Calculated properties

RhSi (P21/c) / DFT (PBE) / unit-cell edge length a 4.608 angstrom / b 4.596 angstrom / unit-cell parameter c 5.613 angstrom / calculated density 8.093 g/cm³ / mean nearest-neighbour distance 2.421 angstrom / conventional-cell β 115.3 °; vs experimental value: a = 4.589, b = 4.573, c = 5.524 Å (powder, on the paper's own axes); RhSi (cubic, P213): density = 8.513 g/cm³
SnPb3Ge4Si4 (No. 8) / MACE-MPA-0 (machine-learned potential) / formation energy 0.2 eV/atom
MgZn2Te3 (P3m1), (11-20) surface, 6.5 Å film / DFT (LDA) / valence band maximum below the vacuum level 5.6 eV
ScAlIn2N4 (No. 10), Cd_In (site 2 of 2), 1 in every 8, with -1% equibiaxial strain parallel to (001) in the ordered crystal's frame / DFT (r2SCAN) / substitution energy E_sub 2.0 eV
In3GaP4 (No. 6) / DFT (PBEsol) / Hill-averaged shear modulus G_H 35.30 GPa / Hill Young's modulus E_H 90.66 GPa / Poisson's ratio (Hill) 0.284 / hardness (Vickers, empirical estimate) 5.330 GPa / longitudinal sound speed in the polycrystalline material 5.014 km/s / isotropic aggregate V_S 2.753 km/s
GeSi4 (No. 12), As_Ge, substituted fraction x = 1/6 / revTPSS (remark: doubtful: it includes the strain energy of another functional's geometry) / substitution energy E_sub 0.5 eV
KPb2 (No. 227), neutral Vac_K, 24-atom supercell / SCAN / mean density of states in a window of roughly ±0.4 eV centred on E_F 0.409 states/eV per atom
Zn3Tl3Al2GaO12 (No. 8) / DFT (PBE) (remark: doubtful) / hole eff. mass (directional harmonic avg.) 2.108 m_e
Ta2WMo2 (No. 69) / DFT (PBEsol) / mean density of states in a window of roughly ±0.2 eV centred on E_F 0.550 states/eV per atom
In2Ga3PAs4 (R3m) / DFT (PBEsol) / B_0 65 GPa
CrFe2 (No. 69), (001) face, 17.8 Å thick layer / DFT (PBEsol) (remark: not the ground state) / mean nearest-neighbour distance 2.393 angstrom / film thickness t from the outermost nuclear positions 15.68 angstrom / minimum atomic pair distance r_min 2.377 angstrom
TaW3Mo (No. 42), (010) face, 4.5 Å thick layer / DFT (PBEsol) (remark: doubtful) / mean density of states in a window of roughly ±0.2 eV centred on E_F 1.171 states/eV per atom